- Co3PdNi4 (C2/m), -1% biaxial strain in the (100) plane: EAM (force field) volume 11.5 Å³ per atom
- FeMn2Ca3O9 (P3m1, trigonal): GGA-PBEsol magnetic moment 0.27 μB per atom
- GaAl5NP3As2 (Pm, monoclinic): PET-OMAD-S (machine-learned potential) volume 19.2 Å³ per atom
- Nb2Co3NiSi4 (P-4m2): PET-OMat-S (machine-learned potential) volume 12.9 Å³ per atom
- NiPtTi2Ge2 (R3m, rhombohedral): r²SCAN calculated band gap 0.89 eV
- Bi2Ca2RbCs (P4mm, tetragonal): PET-OMat-S (machine-learned potential) formation energy -0.70 eV per atom
- Rb2CaBr2I2 (I4/mmm): GGA-PBEsol volume 40.9 Å³ per atom
- GaKFr2Cl6 (Fm-3m, cubic): TPSSh onset of strong absorption (10 per μm) 5.450 eV, reflectance at 589 nm 7.121 %, refractive index at 589 nm 1.728, extinction coefficient at 589 nm 0.000, refractive index at 193 nm 1.975, extinction coefficient at 193 nm 0.003
- Sr2Mn4GaSi3 (Amm2): PET-OMat-S (machine-learned potential) formation energy -0.27 eV per atom
- ordered Al0.5Ga0.5B2 (C2/m, monoclinic): r²SCAN volume 8.9 Å³ per atom
- CrHfN (P4/nmm, tetragonal): DFT-LDA density of states within about 0.2 eV of the Fermi level 0.516 states/eV per atom
- CoFe4Hf (F-43m, cubic): DFT-LDA density of states within about 0.2 eV of the Fermi level 1.381 states/eV per atom, spin polarisation near the Fermi level -33.03 %, largest spin moment on one atom 1.556 μB
- AgCuNi12Zn2 (Cmmm, orthorhombic): GGA-PBEsol volume 11.1 Å³ per atom
- C6H22Br4N2Sn (P-1, triclinic): rVV10 calculated band gap 3.58 eV
- GaAl3Ag4Te8 (Cm, monoclinic), -4.5% uniaxial strain along [001]: GGA-PBEsol density of states within about 0.4 eV of the Fermi level 0.107 states/eV per atom, energy relative to the unstrained cell 9.156 meV/atom, uniaxial stress, positive in tension -2.111 GPa
- GaSc3Ba2O8 (P3, trigonal): HSE volume 18.4 Å³ per atom
- Cu2Pt3Ba (P6/mmm, hexagonal), -1.2% uniaxial strain along [0001]: PET-OMAD-S (machine-learned potential) energy relative to the unstrained cell 1.304 meV/atom, uniaxial stress, positive in tension -1.995 GPa
- Co5MgBaP2 (P4/mmm, tetragonal): optPBE-vdW magnetic moment 0.31 μB per atom
- H-type La2Si2O7, -1.6% uniaxial strain along [010]: r²SCAN volume 13.1 Å³ per atom; vs measured: unstrained La2Si2O7 (P-1): volume 13.17 Å³/atom (diffraction)
- TlKI2 (R-3m, rhombohedral), at 6 GPa: PET-OMat-S (machine-learned potential) volume 35.1 Å³ per atom
- InYCO (R-3m, rhombohedral): r²SCAN electron effective mass 0.26 electron masses
- Cd2Ca6N (Fm-3m, cubic), -1% biaxial strain in the (111) plane: r²SCAN lattice constant a 10.05 Å, density 3.139 g/cm³, mean distance to the nearest neighbour 2.647 Å, shortest distance from Ca to its first shell of neighbours 2.393 Å, longest distance from Ca to its first shell of neighbours 2.393 Å, strain normal to the (111) plane 0.455 %
- B19 PtMo, +3% biaxial strain in the (001) plane: GGA-PBEsol calculated band gap 0.00 eV
- PbCsGeO3F (P-6m2, hexagonal): evGW0@r²SCAN calculated band gap 4.71 eV